Calculated properties

ZrGaTl2 (I4/mmm) | DFT (r2SCAN) | average DOS within approximately ±0.2 eV of the Fermi level 0.301 states/eV per atom | average Fermi velocity 7.706 10⁵ m/s
SrSiN₂ (I4̄2d, tetragonal), lattice parameters set to SrGeN₂ values | evGW0@PBEsol | calculated VBM–CBM gap 4.36 eV; vs measured: unstrained SrSiN2 (P21/c): band gap 4.2 eV (powder, diffuse reflectance)
Ga₂Al₂N₃P (Cm, monoclinic) | SCAN+rVV10 | enthalpy of formation -0.82 eV per atom
Zn₄SSe₃ (P3m1, trigonal), -1.5% biaxial (0001) strain at constant perpendicular cell length | DFT (PBEsol) | static dielectric constant κ 9.4